Simulation summary

PBE run on NbMnPb in P-62m finished: magnetic moment = 0.99 Bohr magnetons per atom
r2SCAN run on tetragonal MnFeNi6 in #123 finished: magnetic moment = 1.36 Bohr magnetons per atom
r2SCAN run on B2 NiMn in #221 finished: magnetic moment = 2.39 Bohr magnetons per atom
HSE06 run on BiFeO3 in R3c (remark: not the ground state) finished: magnetic moment = 1.00 Bohr magnetons per atom [measured: BiFeO3 (perovskite): saturation moment per atom = 0.01 μB (in a saturating field, 5 K, weak ferromagnetism of canted antiferromagnet, epitaxial film, SQUID magnetometry)]
PBE run on orthorhombic FeAg12Cd3 in #25 finished: magnetic moment = 0.19 Bohr magnetons per atom
PBEsol run on orthorhombic Fe3Ni3O8 in #44, uniaxial ε_[001] = +1.6%, ε_⊥ = 0 (remark: doubtful) finished: magnetic moment = 0.43 Bohr magnetons per atom
PBEsol run on monoclinic CoAu2AgSn4 in #10 finished: magnetic moment = 0.05 Bohr magnetons per atom
PBE run on monoclinic ZrWFe2Si2 in #6 finished: magnetic moment = 0.13 Bohr magnetons per atom
PBE run on orthorhombic FeIn2 in #69, at the lattice parameters of FeSn2 finished: magnetic moment = 0.00 Bohr magnetons per atom
r2SCAN run on rhombohedral Na2MnV3O8 in #161 finished: magnetic moment = 0.57 Bohr magnetons per atom
PBEsol+U run on NaFeO2 in C2/m, +1% biaxial strain in the (001) plane finished: magnetic moment = 0.00 Bohr magnetons per atom [measured: unstrained NaFeO2 (R-3m): saturation moment per atom = 1.25 μB (in a saturating field, pulsed-field magnetization to 25 T)]
LDA run on MoZrTiS6, freestanding sheet finished: magnetic moment = 0.07 Bohr magnetons per atom